With DFT-LDA, we obtain for N$_{2}$OTi$_{2}$ [I4/mmm] a volume per atom of 14 Å3/atom.

With vdW-DF-cx, we obtain for Ba3Pd3Zn3CdSi2 [Cm] a volume per atom of 24 Å3/atom.

With r²SCAN, we obtain for tantalum tungsten nitride (TaWN$_{2}$) [Cmc2$_{1}$] a volume per atom of 10 Å3/atom.

Calculations on cadmium boride (Cd$_{2}$B) [P$\bar{3}$m1] with GGA-PBEsol yield a volume per atom of 16 Å3/atom.

Calculations on Ca2RhPdGa [Imm2] with HISS yield a volume per atom of 21 Å3/atom.

Calculations on ScNi4Cd [F-43m] with HSE yield a volume per atom of 13 Å3/atom.

Calculations on magnesium mercury zinc selenide (MgHgZn$_{2}$Se$_{4}$) [I$\bar{4}$2m] with DFT-LDA yield a volume per atom of 24 Å3/atom.

Calculations on Cd$_{2}$GeSe$_{4}$ [I$\bar{4}$] with r²SCAN yield a volume per atom of 27 Å3/atom.

With r²SCAN, we obtain for Zr2CSb [P63/mmc] a volume per atom of 18 Å3/atom.

Calculations on tantalum tungsten titanium carbide (Ta$_{2}$WTiC$_{2}$) [Pm] with r²SCAN yield a volume per atom of 13 Å3/atom.

Calculations on Mg2GeTe4 [I-42m] with r²SCAN yield a volume per atom of 35 Å3/atom.

When Pd (Fm-3m) is measured, the volume is 14.75 Å³/atom (diffraction). Calculations on Pd (palladium) with EAM (force field) yield a volume per atom of 15 Å3/atom.

With DFT-LDA, we obtain for rubidium potassium sulfide (RbKS$_{6}$) [C2/m] a volume per atom of 25 Å3/atom.

With r²SCAN+D4, we obtain for gamma-indium(II) selenide a volume per atom of 30 Å3/atom.

As measured, Zn2SiO4 (R-3) has a volume of 12.42 Å³/atom (diffraction). With HSE, we obtain for zinc orthosilicate phase II a volume per atom of 11 Å3/atom.

With GFN1-xTB (tight binding), we obtain for Ag5BrI4 [I4/mmm] a volume per atom of 28 Å3/atom.